DFT results

With r2SCAN, we obtain for BiAu3Se4 [C2/m] (remark: without LO-TO splitting) a maximum zone-center phonon frequency (no LO-TO splitting) of 210 cm⁻¹.

Calculations on AgBSiO4 [I-4] with MACE-MPA-0 (machine-learned potential) yield a min. optical phonon freq. at Γ (imag. as negative) of 95.17 cm⁻¹.

Calculations on defect chalcopyrite CdAl2S4 [I-4] with PBEsol yield a modulus of rigidity (Hill average) of 22.27 GPa, an aggregate Young's modulus Y (VRH) of 56.54 GPa, a single-crystal elastic constant C11 of 59.82 GPa, a single-crystal elastic constant C12 of 27.19 GPa, a single-crystal elastic constant C13 of 34.40 GPa and a single-crystal elastic constant C33 of 56.69 GPa.

Calculations on Ga3P2As [P-4m2] (fixed In3P2As cell) with HSE12 yield a computed bandgap of 0.56 eV.

With PBEsol, we obtain for Ti3N4 [R-3m] a single-crystal elastic constant C44 of 109.0 GPa, a Poisson's ratio νH in the Hill approximation of 0.362, a longitudinal wave speed cL in a polycrystal of 8.210 km s⁻¹, an aggregate shear-wave velocity VS of 3.816 km s⁻¹ and a Debye temperature from elastic constants of 600.2 K.

Calculations on Zn3CdSe3Te [Cm] (uniaxially strained by +3% along [001]) with r2SCAN yield a min. optical phonon freq. at Γ (imag. as negative) of 32.36 cm⁻¹.

With PET-OMAD-S+D3(BJ) (machine-learned potential), we obtain for Si2SSe3 [Cm] (remark: doubtful: it relaxed to a cell whose proportions differ from the given one's by over 8%) a V/N of 24.2 Å³ per atom.

Calculations on TiTa2Mo5 [I4/mmm] with PET-OMat-S (machine-learned potential) yield a V/N of 16.3 Å³ per atom.

Calculations on Lu2O2S [P63/mmc] with PBEsol yield a Debye temperature from elastic constants of 372.5 K.

Measurements on unstrained ZnTe (F-43m) find a volume of 28.22 Å³/atom (diffraction). Calculations on ZnTe ((111) plane strained biaxially by +2.25%) with PET-OMAD-S (machine-learned potential) yield a V/N of 28.9 Å³ per atom.

Calculations on Mo2Pd5Ir [Amm2] with r2SCAN yield a DOS within ~0.2 eV of EF of 0.725 states/eV per atom.

With PET-OMAD-S (machine-learned potential), we obtain for W4TaMo [Cmmm] (remark: without LO-TO splitting) a maximum zone-center phonon frequency (no LO-TO splitting) of 227 cm⁻¹.

With LAK, we obtain for Rh2CaB2 [Fddd] a computed bandgap of 0.00 eV.

With LDA, we obtain for BeHgS2 [P-4m2] a formation energy of -0.67 eV atom⁻¹.

Calculations on Zn2Cd2CaS5 [R3m] with r2SCAN yield a V/N of 23.9 Å³ per atom.

Calculations on Nb3Ta5 [P4/mmm] with vdW-DF-cx yield a DOS within ~0.2 eV of EF of 1.387 states/eV per atom.

Calculations on Al2Ga2N3Sb [Cmm2] with HSE06 yield a DOS within ~0.2 eV of EF of 0.124 states/eV per atom.

Calculations on Pb3Sn3Si2 [P3m1] ((0001) plane strained biaxially by +0.5%) with PBEsol yield a computed bandgap of 0.00 eV.

With PBEsol, we obtain for CaBa [Fd-3m] (fixed BaSr cell) a DOS within ~0.2 eV of EF of 1.496 states/eV per atom, a direction-averaged ωp of 1.769 eV and a product of resistivity and electron mean free path, averaged over directions of 44.88 10⁻¹⁶ Ω m².

With PET-OMat-S (machine-learned potential), we obtain for TaPtCu4 [F-43m] a modulus of rigidity (Hill average) of 79.93 GPa, an aggregate Young's modulus Y (VRH) of 209.2 GPa, a single-crystal elastic constant C11 of 285.7 GPa, a single-crystal elastic constant C12 of 130.2 GPa, a single-crystal elastic constant C44 of 81.38 GPa and a Poisson's ratio νH in the Hill approximation of 0.308.

Calculations on Ga6AlSb7 [R3m] with r2SCAN yield a hole effective mass (harmonic mean over directions) of 0.074 m0.

With PBEsol, we obtain for Ga4InPSb4 [I-4] a min. optical phonon freq. at Γ (imag. as negative) of 60.43 cm⁻¹.

Calculations on Zn2SrF6 [P-31m] with SOGGA yield a V/N of 14.1 Å³ per atom.

Calculations on TaAg2AsO6 [P-1] with r2SCAN yield a volumetric mass density of 6.523 g/cm³, a mean nearest-neighbour (NN) spacing of 1.843 Å, a unit-cell parameter a of 6.459 Å, a lattice constant b of 6.681 Å, a unit-cell edge length c of 7.409 Å and an average Ta-site bond length (4 nearest neighbors) of 1.942 Å.